Computed values

CuAl0.75B0.25Se2 [I-42d, #122], chemically disordered alloy
functional: HSE06
calculated band gap: 2.35 eV

CuAl(Te0.75Se0.25)2 [I-42d, #122], chemically disordered alloy
functional: HSE06
calculated band gap: 2.00 eV

Cd0.25Zn0.75Se [P63mc], random alloy
functional: HSE06
calculated band gap: 2.20 eV
observed: Cd0.25Zn0.75Se (alloy, F-43m): band gap 2.46 eV (film, 15 K, photoluminescence)

ordered Ga0.5Al1.5O3 [R-3, #148]
functional: r²SCAN
calculated band gap: 5.83 eV
observed: Ga0.5Al1.5O3 (alloy, R-3c): band gap 7.88 eV (film, XPS energy-loss onset)

Ni0.938Sn0.062O [Fm-3m, #225], chemically disordered alloy
functional: HSE06
calculated band gap: 1.29 eV

Y6W0.5Te0.5O12 [R-3, #148], chemically disordered alloy
functional: HSE06
calculated band gap: 4.61 eV

CdSeTe (Te fraction 0.625) [P6_3mc, #186], chemically disordered alloy
functional: HSE06
calculated band gap: 1.45 eV

InGaSe (In fraction 0.375) [R3m, #160], chemically disordered alloy
functional: HSE06
calculated band gap: 1.52 eV

CdSn0.1Si0.9P2 [I-42d, #122], chemically disordered alloy
functional: HSE06
calculated band gap: 1.96 eV

Mg3V2O8 [Cmce]
functional: r²SCAN
calculated band gap: 3.72 eV
observed: optical gap 3.85 eV (fundamental absorption boundary, optical absorption)

Ba5Bi2O9(O2) [C2, #5]
functional: r²SCAN
calculated band gap: 1.62 eV

ScTeSe [Cmcm, #63]
functional: r2SCAN+rVV10
calculated band gap: 0.00 eV

SrCaCuO3 [Immm, #71], chemically disordered alloy
functional: HSE06
calculated band gap: 3.17 eV

B0.938Mo0.062P [F-43m, #216], chemically disordered alloy
functional: HSE06
calculated band gap: 0.90 eV

Zr0.625Ce0.375O2 [P4_2/nmc, #137], chemically disordered alloy
functional: HSE06
calculated band gap: 3.72 eV

ZnSn(Sb0.75As0.25)2 [I-42d, #122], chemically disordered alloy
functional: HSE06
calculated band gap: 0.43 eV

pyrite-type PtBi2 [Pa-3]
functional: r2SCAN+rVV10
calculated band gap: 0.00 eV
observed: band gap 0 eV (β, a metal, no gap)

CaTi4O8 [P-1]
functional: r2SCAN+U
calculated band gap: 0.86 eV

Cu2Cd0.25Zn0.75GeS4 [Pmn21], random alloy
functional: HSE06
calculated band gap: 1.75 eV

Ge0.625Cd0.375Se [Pnma, #62], chemically disordered alloy
functional: HSE06
remark: The cell didn't keep the structure that is given, since its atoms moved up to 3.0 Å from their sites and it was strained by 4%, so its values are those of a distorted form
calculated band gap: 1.60 eV

LuV0.25P0.75O4 [I4_1/amd, #141], chemically disordered alloy
functional: HSE06
calculated band gap: 5.01 eV

Sr0.333Ca0.667Ta2O6 [Pnma, #62], chemically disordered alloy
functional: HSE06
calculated band gap: 5.06 eV

ScFe4P2 [P4_2/mnm, #136]
functional: r²SCAN
calculated band gap: 0.00 eV

LuV0.25As0.75O4 [I4_1/amd, #141], chemically disordered alloy
functional: HSE06
calculated band gap: 5.24 eV

BaSrNiZn [R3m, #160]
functional: r2SCAN+rVV10
calculated band gap: 0.00 eV

Ti0.487Zr0.513S2 [P-3m1, #164], chemically disordered alloy
functional: HSE06
calculated band gap: 1.18 eV

SrW0.65Mo0.35O4 [I4_1/a, #88], chemically disordered alloy
functional: HSE06
calculated band gap: 5.44 eV

Zr(S0.628O0.372)2 [P-3m1, #164], chemically disordered alloy
functional: HSE06
remark: The cell didn't keep the structure that is given, since its atoms lie 0.35 Å (rms) from their sites, so its values are those of a distorted form
calculated band gap: 2.36 eV

ZnSn(Sb0.375As0.625)2 [I-42d, #122], chemically disordered alloy
functional: HSE06
calculated band gap: 0.49 eV

Hf0.619Pt0.381Se2 [P-3m1, #164], chemically disordered alloy
functional: HSE06
calculated band gap: 1.18 eV

B2 CoGa [Pm-3m, #221]
functional: r²SCAN
calculated band gap: 0.00 eV

SrW0.5Mo0.5O4 [I4_1/a, #88], chemically disordered alloy
functional: HSE06
calculated band gap: 5.39 eV